Calculated properties

At the LDA level, ZrCl4 in P2/c shows a V/N of 24.8 Å^3/atom. In the lab, it shows a volume of 27.82 Å³/atom (diffraction).

At the WC level, MnN in Fm-3m (remark: not the ground state) shows a V/N of 8.4 Å^3/atom.

At the PBE+D3(BJ) level, BaSrO20 in P422 shows a V/N of 13.6 Å^3/atom.

According to PET-MAD-S 1.6 (machine-learned potential), Cd6S3Se2Te in P4/mmm has a V/N of 22.5 Å^3/atom.

At the PBE level, CoAl3 in P4/mmm (under uniaxial strain of +2.4% in the [100] direction) shows a V/N of 14.3 Å^3/atom.

According to PBE, Pt2Ni6GeSi7 in Pm (at 10 GPa) has a V/N of 12.5 Å^3/atom.

According to PBE, alpha-Sc has a V/N of 24.6 Å^3/atom. Experiment gives it a volume of 25.00 Å³/atom (diffraction).

At the SevenNet-l3i5 (machine-learned potential) level, Na2InSn in F-43m shows a V/N of 27.3 Å^3/atom.

At the PET-MAD-S 1.6 (machine-learned potential) level, TiGeO4 in Cmmm (+1% (100) biaxial strain) shows a V/N of 10.0 Å^3/atom.

According to revPBE+D3(BJ), Cu3PSb in P-6m2 has a V/N of 17.9 Å^3/atom.

According to PBE+D3(BJ), W2MoReS8 in P-6m2 has a V/N of 17.3 Å^3/atom.

According to PBE, MgGa2C2 in P-6m2 has a V/N of 14.1 Å^3/atom.

According to LDA, NaAlSi in P4/nmm (under uniaxial strain of +1.5% in the [001] direction) has a V/N of 20.0 Å^3/atom. In experiments on unstrained NaAlSi (P4/nmm), the volume is 21.03 Å³/atom (diffraction).

At the PBEsol level, BaSrMo2O6 in P4/mmm (-3.6% (001) biaxial strain) shows a V/N of 12.0 Å^3/atom.

According to r2SCAN, Cs2NaBiI6 in Fm-3m (+0.75% (111) biaxial strain) has a V/N of 47.6 Å^3/atom.

According to r2SCAN, ScGaAl2P4 in P4/mmm has a V/N of 17.0 Å^3/atom.

According to RPBE, hexagonal diamond (C) (-1.5% (10-10) biaxial strain) has a V/N of 5.6 Å^3/atom. Experimentally, unstrained C (P63/mmc) has a volume of 5.56 Å³/atom (diffraction).

At the LDA level, KLiTe in P4/nmm (+1.5% (001) biaxial strain) shows a V/N of 27.8 Å^3/atom. In the lab, unstrained KLiTe (P4/nmm) shows a volume of 30.12 Å³/atom (diffraction).

At the PBEsol level, B2 AgBr shows a V/N of 21.3 Å^3/atom. Experiment gives AgBr (Fm-3m) a volume of 24.07 Å³/atom (diffraction).

According to GFN1-xTB (tight binding), GeSi2 in I-4m2 (-1% biaxial strain in the (001) plane) has a V/N of 22.5 Å^3/atom.

At the EAM (force field) level, AgCuAl2 in P-6m2 (+1% (10-10) biaxial strain) shows a V/N of 15.8 Å^3/atom.

At the MACE-MPA-0 (machine-learned potential) level, Y3Si6N11 in P4bm (+0.5% (001) biaxial strain) shows a V/N of 12.2 Å^3/atom.

According to r2SCAN, Hf4C3N in Pm-3m has a V/N of 12.2 Å^3/atom.

According to PBEsol, cubic perovskite PbZrO3 (at 2 GPa) has a V/N of 14.1 Å^3/atom. Experiment gives PbZrO3 (Pbam) at ambient pressure a volume of 14.27 Å³/atom (100 K, diffraction).